AgHgSbSe2 (P21/m) by G₀W₀@r2SCAN, with spin-orbit coupling where it matters, at 300 K => density-of-states mass of the electrons by G0W0 1.24 mₑ
BaBi2Mn2 (P-3m1) by r²SCAN => bulk modulus 38 GPa
InScSe2 (R-3m) by r2SCAN+rVV10 => bulk modulus 48 GPa
Ge3LiSbTe5 (R3m) by HSE06 => computed least direct gap 1.07 eV
GeSc4Te4 (C2/m) by r2SCAN+D4 => shear modulus 35 GPa, Young's modulus 86 GPa
CuInTe2 (I-42d) by HSE06 => computed least direct gap 1.03 eV, computed band gap with spin-orbit coupling 0.78 eV, density 5.88 g/cm³, energy above competing phases -65 meV/atom; vs experiment: band gap 0.96 eV (approximate), band gap 0.96 eV (chalcopyrite, 300 K), density 6.1 g/cm³ (chalcopyrite)
FNa3Te (Pm-3m) by r2SCAN+rVV10 => formation energy -1.9 eV per atom
V3W5 (P4/mmm) by r²SCAN => volume 15 Å³ per atom
beta-NaFeO2-type lithium thioindate by an optimally tuned hybrid (PBE-based, with a spin-orbit correction) => computed excess of the least direct gap over the band gap, by the optimally tuned hybrid 0.00 eV
chalcopyrite BeSiAs2 (I-42d) by r2SCAN+rVV10 => lattice thermal conductivity along a at 300 K by the Boltzmann equation in r2SCAN 126.28 W/(m K), lattice thermal conductivity along b at 300 K by the Boltzmann equation in r2SCAN 126.28 W/(m K), lattice thermal conductivity along c at 300 K by the Boltzmann equation in r2SCAN 128.71 W/(m K), free path beyond which half of the heat is carried at 300 K by the Boltzmann equation in r2SCAN 395.6 nm, mean lattice thermal conductivity with one isotope of each element at 300 K by the Boltzmann equation in r2SCAN 128.27 W/(m K), share of the heat-carrying phonons' scattering that is by four-phonon collisions at 300 K by the Boltzmann equation in r2SCAN 14.1 %
NaCd2 (P6/mmm) by r2SCAN+rVV10 => volume 23 Å³ per atom
BaTe4Y2 (Pnma) by HSE06 => volume 36 Å³ per atom; vs experiment: volume 34.95 Å³/atom (diffraction)